Calculated properties

At the PBE+D3 level, Si2GeC (Cm, No. 8) (P = 8 GPa) shows a calculated bandgap energy of 0.00 eV. When MgSiP2 (chalcopyrite, I-42d) is measured, the band gap is 2.34 eV (UV-vis-NIR transmittance). According to PBEsol+D3(BJ), MgSiP2 (magnesium silicon diphosphide) (Pna2_1, No. 33) has a calculated bandgap energy of 1.82 eV. According to HSE06@PBE, CdZnCl2Br2 (Cm) (+3% biaxial strain in the (100) plane) has a calculated bandgap energy of 4.07 eV. At the GGA-PBE level, AuFe (R-3m, No. 166) (in the NiFe lattice) shows a calculated bandgap energy of 0.00 eV. According to PBE+D3(BJ), KNaO (F-43m, No. 216) (P = 15 GPa) has a calculated bandgap energy of 2.66 eV. According to rSCAN, ScRh6C2Se2 (Pm) has a calculated bandgap energy of 0.00 eV. According to r²SCAN, ZnSiN2 (zinc silicon nitride) (P3m1, No. 156) has a calculated bandgap energy of 1.18 eV. In the lab, SiC (P63mc) shows a band gap of 3.3 eV (4H, approximate). According to HSE, 4H-carborundum (P6_3mc, No. 186) (starting from the P63mc structure) has a calculated bandgap energy of 3.13 eV. At the HSE06@PBE level, GaAl2AsSb2 (Pm, No. 6) shows a calculated bandgap energy of 1.03 eV. At the GGA-PBE level, KNbO2S (P4mm, No. 99) shows a calculated bandgap energy of 1.65 eV. According to GGA-PBE, NbW3S2Se6 (Cm, No. 8) (+1.6% isotropic strain within the (001) plane) has a calculated bandgap energy of 0.00 eV. At the r²SCAN level, LuCrO3 (lutetium chromite) (R-3c, No. 167) (remark: doubtful) shows a calculated bandgap energy of 1.94 eV. Experiment gives unstrained ZnGeN2 (Pna21) a band gap of 3.2 eV (powder, diffuse reflectance at room temperature). According to PBE0, ZnGeN2 (zinc germanium dinitride) (R3m, No. 160) (shear strain of +0.75% between the [11-20] and [1-100] directions) has a calculated bandgap energy of 1.01 eV. Experimentally, Ga3InN4 (alloy, P63mc) has a band gap of 2.55 eV (film, 105 nm, 295 K, optical transmission). According to GGA-PBEsol, Ga3InN4 (P3m1, No. 156) has a calculated bandgap energy of 0.68 eV. At the HSE06@PBE level, ZnGeO2 (Cmc2_1, No. 36) shows a calculated bandgap energy of 2.38 eV. At the HSE06@PBE level, GeSi2O6 (C222, No. 21) (-0.5% isotropic strain within the (001) plane) shows a calculated bandgap energy of 6.57 eV. At the WC level, cubic lead(II) zirconate (Pm-3m, No. 221) shows a calculated bandgap energy of 2.31 eV. According to DFT-LDA, K2ZnZrSe4 (F-43m, No. 216) has a calculated bandgap energy of 1.03 eV. According to PBEsol+D3(BJ), InBAs2 (P-4m2) (+4.5% biaxial strain in the (001) plane) has a calculated bandgap energy of 0.00 eV. At the HSE level, BeGeP2 (P3m1, No. 156) (in the BeGeAs2 lattice) shows a calculated bandgap energy of 0.56 eV. According to DFT-LDA, GeF2 (germanium(II) fluoride) (P2_12_12_1, No. 19) has a calculated bandgap energy of 3.92 eV. According to HSE, alpha-CsSnI3 (Pm-3m) (-1% uniaxial strain along [001]) has a calculated bandgap energy of 0.79 eV. According to GGA-PBEsol, HfSnPt2S8 (C2/m) (on the lattice of TiSnPt2S8) has a calculated bandgap energy of 0.49 eV. At the PBE0@PBE level, BC2P (P222_1, No. 17) shows a calculated bandgap energy of 2.27 eV. According to HSE06@PBE, Li2BaTa2O7 (I4/mmm, No. 139) (in the Li2SrTa2O7 lattice) has a calculated bandgap energy of 4.04 eV. At the GGA-PBEsol level, Pb2ZrTiO6 (lead zirconate titanate 50/50) (P4mm, No. 99) (-1.2% isotropic strain within the (001) plane) shows a calculated bandgap energy of 1.67 eV. Measurements on Zn0.8Mg0.2O (alloy, wurtzite, P63mc) find an optical gap of 3.75 eV (film, 300 K, nominal composition, Mg fraction 0.1725 by EDX, Tauc plot of absorption). According to DFT-LDA, MgZn4O5 (R3m, No. 160) has a calculated bandgap energy of 0.88 eV. At the GGA-PBE level, WMo3N2 (Cm) (-4.5% biaxial strain in the (001) plane) shows a calculated bandgap energy of 0.00 eV. At the PBEsol+D3(BJ) level, SbBP2 (P3m1, No. 156) shows a calculated bandgap energy of 0.00 eV. According to r2SCANh, SrZrO3 (strontium zirconium trioxide) (P4mm, No. 99) (P = 5 GPa) has a calculated bandgap energy of 4.90 eV. At the GGA-PBE level, LiScS2 (R3m, No. 160) shows a calculated bandgap energy of 1.92 eV. Measurements on SnSSe (alloy, P-3m1) find a band gap of 1.59 eV (nanostructure, diffuse reflectance). At the HSE level, SnSSe (P-3m1, No. 164) shows a calculated bandgap energy of 1.30 eV.